Simulation summary

With HSE06 hybrid DFT, we obtain for SrZr(BO3)2 in R-3 a calculated least direct gap of 6.49 eV and a calculated band gap with spin-orbit coupling of 6.49 eV.
Calculations on BaCu2GeSe4 in P3121 with AMSET without the carriers' screening of phonons (r²SCAN's bands fitted to HSE06's, with spin-orbit coupling) yield a share of polar phonons in the pure crystal's scattering of holes at 900 K of 99 %, a ratio of the best axis's peak power factor with holes at 900 K by AMSET to the worst axis's at that doping of 2.8, a peak power factor with holes at 900 K by AMSET along the best axis of 7.8 μW/(cm K²), a conductivity with 10¹⁹ holes per cm³ at 900 K by AMSET of 10 S/cm and a mobility with 10¹⁹ holes per cm³ at 900 K by AMSET of 6 cm²/(V s).
With r²SCAN+U, we obtain for Sr2CrNbO6 in No. 194 a volume of 12.6 Å³ per atom.
Calculations on Bi2GeTe4 in No. 166 with G0W0 from HSE06 with spin-orbit coupling yield an inversion energy by G0W0 (negative if inverted) of 0.18 eV and a margin of the class by G0W0 of 0.18 eV.
With r2SCAN meta-GGA, we obtain for the (10-10) surface plane of Ta2V3Ge in No. 194 a work function of 4.41 eV.
Calculations on CuMnGaSe3 in Cc (temperature: 300) with Boltzmann equation in r²SCAN (remark: without scattering by spins) yield a mean lattice thermal conductivity in r2SCAN at 300 K of 4.6 W/(m K), a lattice thermal conductivity in its worst direction at 300 K by the Boltzmann equation in r2SCAN of 4.32 W/(m K) and a ratio of the best direction's lattice thermal conductivity to the worst's at 300 K by the Boltzmann equation in r2SCAN of 1.15.
Calculations on the (103) surface plane of BaCu4As3 in No. 123 with r2SCAN meta-GGA yield a work function of 3.76 eV.
With r2SCAN meta-GGA, we obtain for RhV2S4 in C2/m a magnetic moment of 0.00 μB per atom.
With r²SCAN+U, we obtain for MgAu2O4 in No. 141 a formation energy of -0.99 eV per atom.
Calculations on Mg2Ni3O8 in No. 166 (temperature: 300) with r²SCAN+U yield a lattice thermal conductivity in its best direction at 300 K by the Boltzmann equation in r2SCAN+U of 44.37 W/(m K), a mean lattice thermal conductivity with one isotope of each element at 300 K by the Boltzmann equation in r2SCAN+U of 34.96 W/(m K), a share of the heat-carrying phonons' scattering that is by four-phonon collisions at 300 K by the Boltzmann equation in r2SCAN+U of 2.9 %, a free path beyond which half of the heat is carried at 300 K by the Boltzmann equation in r2SCAN+U of 84.2 nm, a lattice thermal conductivity along a at 300 K by the Boltzmann equation in r2SCAN+U of 44.37 W/(m K) and a lattice thermal conductivity along b at 300 K by the Boltzmann equation in r2SCAN+U of 44.37 W/(m K).
Calculations on GaSiO3 in No. 162 (temperature: 300, mass of: Ga, mass: 27.0) with Boltzmann equation in the hybrid HSE06, with Ga's mass set to 27 yield a share of the lattice thermal conductivity that is tunnelling between modes at 300 K by the Boltzmann equation in HSE06, with one element's mass changed of 0.97 %, a share of the heat-carrying phonons' scattering that is by four-phonon collisions at 300 K by the Boltzmann equation in HSE06, with one element's mass changed of 2.0 %, a free path beyond which half of the heat is carried at 300 K by the Boltzmann equation in HSE06, with one element's mass changed of 214.4 nm, a lattice thermal conductivity along a at 300 K by the Boltzmann equation in HSE06, with one element's mass changed of 81.57 W/(m K), a lattice thermal conductivity along b at 300 K by the Boltzmann equation in HSE06, with one element's mass changed of 81.57 W/(m K) and a lattice thermal conductivity along c at 300 K by the Boltzmann equation in HSE06, with one element's mass changed of 35.56 W/(m K).
With r²SCAN+U, we obtain for the (010) surface plane of LiWP2O7 in No. 5 (remark: may be polar) a surface energy of 1.13 J/m².
With r2SCAN meta-GGA, we obtain for BaZnAsF in No. 129 a bulk modulus of 55 GPa. As measured, it has a bulk modulus of 56 GPa (powder, synchrotron XRD in a diamond anvil cell to 17.5 GPa).
With DD-RSH-CAM with spin-orbit coupling, we obtain for pyrochlore lutetium digermanate a calculated excess of the least direct gap over the band gap by DD-RSH-CAM of 0.08 eV.
Calculations on ZnSiAsP in No. 24 with HSEsol yield an electronic permittivity of 9.62, a lowest optical vibration at Γ of 91 cm⁻¹ and a highest vibration at Γ, with the longitudinal shift of 501 cm⁻¹.
Calculations on luzonite-type InGa3N4 with r2SCAN meta-GGA yield a density of 6.39 g/cm³, an energy above competing phases of 55 meV/atom and a cohesive energy of 4.22 eV/atom.
Calculations on GaAl2P3 in No. 9 with r2SCAN meta-GGA yield a formation energy of -0.67 eV per atom.
With r²SCAN's bands fitted to HSE06's (with spin-orbit coupling), we obtain for LiGe3SbTe5 in No. 160 a band gap of the bands used, in HSE06 with spin-orbit coupling of 0.42 eV.
Calculations on Y2Co17 in R-3m with r²SCAN+DMFT at 600 K with a fixed double counting yield a resistivity's change with a tenth of the assumed scattering rate of 18 % and a paramagnet's electronic thermal conductivity at 600 K by DMFT of 21.1 W/(m K).
Calculations on La2GeH2 in P-3m1 (temperature: 300) with r2SCAN meta-GGA yield a share of the heat-carrying phonons' scattering that is by four-phonon collisions at 300 K by the Boltzmann equation in r2SCAN of 8.0 % and a free path beyond which half of the heat is carried at 300 K by the Boltzmann equation in r2SCAN of 26.7 nm.
With r2SCAN meta-GGA, we obtain for SrSm2O4 in Fd-3m a lattice thermal conductivity in its best direction at 300 K by the Boltzmann equation in r2SCAN of 11.65 W/(m K).
Calculations on potassium europium double molybdate (KEuMo2O8) in No. 2 with HSE06 hybrid DFT yield a calculated band gap of 2.95 eV.
Calculations on SmTaO4 in P2/c with r2SCAN meta-GGA yield a lattice thermal conductivity in its best direction at 300 K by the Boltzmann equation in r2SCAN of 8.79 W/(m K).
Calculations on MgZr8 in No. 139 with r2SCAN meta-GGA yield a spread of the superconducting gap over the Fermi surface in r2SCAN, with any correction for spin-orbit coupling of 21 %, a London penetration depth without defects in r2SCAN, with any correction for spin-orbit coupling of 102 nm, a coherence length without defects in r2SCAN, with any correction for spin-orbit coupling of 31 nm, a product of λ and the phonons' mean square energy in r2SCAN, with any correction for spin-orbit coupling of 158 meV², a logarithmic mean energy of the phonons that couple in r2SCAN, with any correction for spin-orbit coupling of 11.9 meV and a depairing current density without defects of 31.62 MA/cm².
With r²SCAN+U, we obtain for Mn2FeO5 in No. 63 a bulk modulus of 167 GPa.
Calculations on Mg3VO4 in No. 13 with r²SCAN+U yield a volume of 9.5 Å³ per atom.
With Boltzmann equation in r²SCAN, we obtain for AcAs in No. 225 a share of the lattice thermal conductivity that is tunnelling between modes at 300 K by the Boltzmann equation in r2SCAN of 0.00 %, a ratio of the best direction's lattice thermal conductivity to the worst's at 300 K by the Boltzmann equation in r2SCAN of 1.00, a lattice thermal conductivity in its worst direction at 300 K by the Boltzmann equation in r2SCAN of 10.07 W/(m K), a mean width of the phonons, as a share of their frequency, at 300 K by the Boltzmann equation in r2SCAN of 0.80 % and a mean lattice thermal conductivity in r2SCAN at 300 K of 10.07 W/(m K).
With r2SCAN meta-GGA, we obtain for the (110) surface plane of cubic strontium ferrate(IV) a surface energy of 1.01 J/m².
With r2SCAN meta-GGA, we obtain for Zr2P3S in No. 99 a calculated band gap of 0.00 eV.
With r²SCAN+rVV10, we obtain for the (111) surface plane of Ga4Sb3As in No. 215 (remark: may be polar) a surface energy of 0.90 J/m².
Calculations on Er5Ni2Sb in No. 140 (nonmagnetic calculation) with r2SCAN meta-GGA yield a bulk modulus of 71 GPa.
With r²SCAN+rVV10, we obtain for Ba7Tl3O2 in No. 65 a shear modulus of 19 GPa and a Young's modulus of 48 GPa.